Calculated properties

formula  symmetry  case  measured  functional  remark  result
ZrO2  P42/nmc  -  volume = 11.16 Å³/atom (diffraction)  PET-OMAD-S (machine-learned potential)  -  cell volume per atom 11.1 A^3/atom
scheelite ZrGeO4  -  (001)-oriented surface, 10.7 Å film  -  optB88-vdW  doubtful: it includes the strain energy of another functional's geometry  surface energy σ 1.31 J/m²
ZrTiSeS3O2  -  sheet  -  DFT (LDA)  doubtful: it includes the strain energy of another functional's geometry  enthalpy of mixing from the two-dimensional end members ZrTiSeS5 and ZrTiSeO5 of the same structure type 169.1 meV/atom
monoclinic ordered Ge0.5Si0.5O2  P21/c  neutral vacant germanium site, 36-atom cell  -  DFT-PBE  -  average outward displacement of the defect's nearest neighbors 0.092 Å; displacement d_max of the most displaced host atom 0.170 Å
trigonal Ti6VW3Si6  P312  -  -  optB88-vdW  -  cell volume per atom 15.1 A^3/atom
orthorhombic YNiO3  -  neutral vacant yttrium site, 40-atom cell  -  DFT (r2SCAN)  -  total magnetic moment per cell 5 μ_B; largest on-site spin moment 0.794 μ_B
monoclinic NbOI2  C2  -  -  r2SCAN+D3(BJ)  -  cell volume per atom 27.3 A^3/atom
InAlSeTe  -  sheet  -  DFT-PBEsol  doubtful  IP 4.85 eV